| Compound | Symmetry | Method | Highest mode slope [cm-1/GPa] | Highest mode Gruneisen parameter | Least Gruneisen parameter of modes from 50 cm-1 | Bulk modulus [GPa] | measured |
|---|---|---|---|---|---|---|---|
| InWO$_{4}$ | No. 65 | r2SCAN+U | 5.4 | 1.36 | -5.8 | 209 | - |
| V$_{3}$Se$_{4}$ | No. 12 | DFT-r2SCAN | 5.4 | 1.34 | 0.6 | 71 | - |
| orthorhombic LaGaO3 | Pnma | DFT-r2SCAN | 7.7 | 1.94 | -6.0 | 178 | bulk modulus 172 GPa (isothermal equation of state from diffraction to 2.2 GPa) |
| YAB (YAl3(BO3)4) | R32 | DFT-r2SCAN | 4.8 | 0.69 | -5.0 | 196 | - |